First-principles data

With SevenNet-0 (machine-learned potential), we obtain for NiScO3 (space group R-3c) an average volume per atom of 10 Å^3/atom. With r2SCAN+rVV10, we obtain for Bi8Se3 (space group R-3m) an average volume per atom of 32 Å^3/atom. Calculations on InSe2 (space group P-3m1) with rev-vdW-DF2 yield an average volume per atom of 25 Å^3/atom. With r2SCAN meta-GGA, we obtain for NpNa3O4 (space group Fmmm) an average volume per atom of 13 Å^3/atom. Measurements on it find a volume of 13.41 Å³/atom (298 K, diffraction).